PBEsol gives SiSb2 (Pa-3) a bulk modulus of 64 GPa.

PET-OMat-S (machine-learned potential) predicts that Li<sub>5</sub>HfP<sub>3</sub> (C2/c) has a bulk modulus of 46 GPa.

PBEsol gives Sc<sub>2</sub>InAlN<sub>4</sub> (P3m1) a bulk modulus of 148 GPa.

GFN1-xTB (tight binding) predicts that BAs (Fm-3m) has a bulk modulus of 161 GPa. When BAs (zinc blende, F-43m) is measured, the bulk modulus is 148 GPa.

PET-MAD-S 1.6+D3(BJ) (machine-learned potential) predicts that BiScN2 (C2/m) has a bulk modulus of 150 GPa.

MACE-MPA-0 (machine-learned potential) gives ordered Zn<sub>0.25</sub>Cd<sub>0.75</sub>Te (P-43m) a bulk modulus of 36 GPa.

PBEsol gives In<sub>3</sub>P<sub>2</sub>As (Imm2) a bulk modulus of 63 GPa.

PBEsol predicts that BaPt2 (Fd-3m) has a bulk modulus of 125 GPa.